Calculated properties

Task: estimate the QSGW result for antimony selenide bromide [No. 186].
Answer: calculated energy band gap 1.85 eV
In experiments on SbSeBr (SbSI type, Pnma), the band gap is 1.84 eV.

Task: estimate the LDA result for CrIr2 [No. 139].
Answer: average DOS within approximately ±0.4 eV of the Fermi level 0.963 states/eV per atom

Task: estimate the DD-RSH-CAM result for CsRbLa2O4 [No. 187] (uniaxial strain ε = -1% along [1-100]).
Answer: calculated minimum direct energy gap 5.668 eV and median of the optical transition energies 11.53 eV

Task: estimate the r²SCAN result for CsKS [Pnma].
Answer: volume per atom 35.1 Å3/atom

Q: What does r²SCAN+D3(BJ) give for CH7Ga3O [No. 2]?
A: The calculated energy band gap is 3.00 eV.

Task: estimate the LDA result for In4P3As [R3m].
Answer: calculated minimum direct energy gap 0.165 eV

Q: What does HSE06+D3(BJ) give for sulfur(IV) oxide [No. 1]?
A: The calculated energy band gap is 4.08 eV.

Q: What does LAK give for HgCN2 [P21/c] (-1.5% biaxial strain in the (001) plane)?
A: The median of the optical transition energies is 6.830 eV.

Q: What does HISS give for Sc3SnP2 [No. 194]?
A: The frequency of the lowest Γ-point optical mode (negative values denote imaginary frequencies) is 57.26 cm-1.

Task: estimate the SevenNet-0 (machine-learned potential) result for BaMgAu [No. 189] (uniaxial strain ∥ [11-20]: +3%, transverse dimensions constant) (remark: doubtful: it relaxed to a cell whose proportions differ from the given one's by over 8%).
Answer: elastic strain energy 2.236 meV per atom and uniaxial normal stress (compression negative) 0.603 GPa

Q: What does rev-vdW-DF2 give for CrP2Se6 [No. 146]?
A: The volume per atom is 24.0 Å3/atom.

Q: What does PBEsol give for Ru4Ni2Pd3 [No. 71]?
A: The volume per atom is 13.1 Å3/atom.

Task: estimate the r²SCAN result for Hg2Cd4S2Te3Se [No. 8] (in the Hg2Zn4S2Te3Se lattice).
Answer: mean nearest-neighbour (NN) spacing 2.561 Å

Q: What does r²SCAN give for Fe2Pt3Ni2 [Cm] (-3% biaxial strain in the (010) plane)?
A: The net magnetic moment μ is 1.22 μB per atom.

Q: What does r²SCAN give for HgO [I4/mmm]?
A: The average DOS within approximately ±0.2 eV of the Fermi level is 0.347 states/eV per atom and the ⟨v_F⟩ is 3.016 10⁵ m/s.

Q: What does MACE-MPA-0 (machine-learned potential) give for Ta3Cr3C2N4 [No. 156]?
A: The formation enthalpy is -0.56 eV/atom.

Q: What does PBEsol give for La2S2Te [No. 71]?
A: The volume per atom is 34.8 Å3/atom.

Task: estimate the PBEsol result for Ga3Al5N7P [No. 156].
Answer: volume per atom 11.7 Å3/atom

Q: What does r²SCAN give for YAu2SnAl [No. 129] (remark: doubtful)?
A: The average DOS within approximately ±0.2 eV of the Fermi level is 0.267 states/eV per atom.

Task: estimate the CAM-B3LYP result for TiP2O6F2 [No. 147] (P = 1 GPa).
Answer: calculated minimum direct energy gap 7.794 eV

Task: estimate the HSE06 result for magnetite (ferrosoferric oxide) (uniaxial strain ε = +1% along [110]).
Answer: largest on-site spin moment 4.033 Bohr magnetons
In the lab, unstrained Fe3O4 (Fd-3m) shows an ordered moment of 3.82 μB (for Fe, A site, polarized neutron diffraction).

Q: What does MACE-MPA-0 (machine-learned potential) give for Mn7Sn [No. 139] (remark: not the ground state)?
A: The formation enthalpy is 0.05 eV/atom.

Task: estimate the r²SCAN result for MgTaCu4 [F-43m] (+1.5% biaxial strain in the (001) plane).
Answer: density 9.233 g/cc, mean nearest-neighbour (NN) spacing 2.563 Å, shortest Ta–neighbor distance in the first coordination shell 2.828 Å, maximum first-shell Ta–neighbour separation r_max 2.994 Å and strain along the (001) plane normal -1.500 %

Q: What does MS-B86bl give for Ti5Ir [No. 123] (remark: doubtful: it includes the strain energy of another functional's geometry)?
A: The ΔE (vs. C2/m phase) is 28.16 meV per atom.

Q: What does PBEsol give for InSb4Te7 [No. 164] ((0001) plane strained biaxially by +1.6%)?
A: The average DOS within approximately ±0.4 eV of the Fermi level is 0.272 states/eV per atom.

Task: estimate the PBEsol result for TaPt6Sb [P4/mmm] (remark: without LO-TO splitting).
Answer: maximum zone-center phonon frequency (no LO-TO splitting) 174 cm-1

Q: What does PET-OMat-S (machine-learned potential) give for ZnS [P63mc] (+3% biaxial strain in the (0001) plane, other dimensions held)?
A: The elastic strain energy is 17.97 meV per atom and the average in-plane stress (σ_xx + σ_yy)/2 (tensile > 0) is 4.421 GPa.

Q: What does HSE06 give for Ta2B [I4/mcm]?
A: The volume per atom is 13.6 Å3/atom.
When it is measured, the volume is 13.56 Å³/atom (diffraction).

Q: What does MACE-MPA-0 (machine-learned potential) give for Pd5PtC2 [No. 5] (remark: without LO-TO splitting)?
A: The maximum zone-center phonon frequency (no LO-TO splitting) is 447 cm-1.

Task: estimate the ωB97X result for Sb2Ga2SSe5 [No. 8].
Answer: calculated minimum direct energy gap 5.487 eV

Task: estimate the PBEsol result for Cs2HgSe2 [C2/m] (-1.2% biaxial strain in the (001) plane).
Answer: CBM effective mass 0.37 mₑ

Q: What does WC give for Sc5RhPd4 [No. 123]?
A: The average DOS within approximately ±0.2 eV of the Fermi level is 0.638 states/eV per atom.